DFT results

When CuAlOS (space group P21/c) is calculated with r2SCAN, the density is 3.74 g/cm^3, the energy above the convex hull of competing phases is 101 meV per atom and the cohesive energy is 4.98 eV per atom.
When the ilmenite-type MnSnO₃ (0001) surface is calculated with r2SCAN, the surface energy σ is 0.7 J m-2.
When Rb2HgF4 (space group I4/mmm) is calculated with r²SCAN0, the net spin moment is 0.0 μ_B/atom.
When rhombohedral InSbTe₃ (space group R3m) is calculated with r²SCAN+rVV10, the density is 6.40 g/cm^3, the energy above the convex hull of competing phases is 15 meV per atom and the cohesive energy is 2.85 eV per atom.
When the monoclinic V₃W₄Mo₄ (401) surface (space group C2/m) is calculated with r2SCAN, the work function Φ is 3.9 eV.
We ran the study of doping limits (r²SCAN+rVV10, against HSE06's band edges) on tetragonal Mg₃Hg₂Se₅ (space group I4̄m2) and found that its E_C − E_F at the n-type doping limit is -0.22 eV, its p-type Fermi-level pinning energy above the valence-band maximum is 0.15 eV and its doping limit (lesser of n-type and p-type) is -0.22 eV.
When the tetragonal LiLaBi₂ (112) surface (space group P4/nmm) is calculated with r2SCAN, the surface energy σ is 0.7 J m-2.
When tetragonal YAg₂ (space group I4/mmm) is calculated with r²SCAN+rVV10, the formation energy is -0.3 eV per atom. In the lab, it shows a formation enthalpy of -79.8 kJ/mol (high-temperature direct synthesis calorimetry).
When the S interstitial in monoclinic PdSiSe₃ (space group C2/m) is calculated with the study of a defect (r²SCAN+rVV10, against HSE06's band edges), the energy of formation of the defect with the Fermi energy at the gap centre, in the growth limit that favours it is 1.96 eV and the energy to form the interstitial from its elemental reservoir at a mid-gap Fermi level is 1.38 eV.
We ran r²SCAN+rVV10 on the monoclinic BiScSe₃ (101̄) surface (space group P2₁/m) and found that its surface energy σ is 0.4 J m-2.
We ran r²SCAN+rVV10 on monoclinic Sr₃Ge₂Se₇ (space group P2₁/c) and found that its formation energy is -1.4 eV per atom.
We ran an optimally tuned hybrid with spin-orbit coupling on ferroelectric LiNbO3 (space group R3c) and found that its theoretical bandgap energy is 5.6 eV. Measurements on LiNbO3 (R3c) find a band gap of 4.19 eV (ultraviolet reflectivity).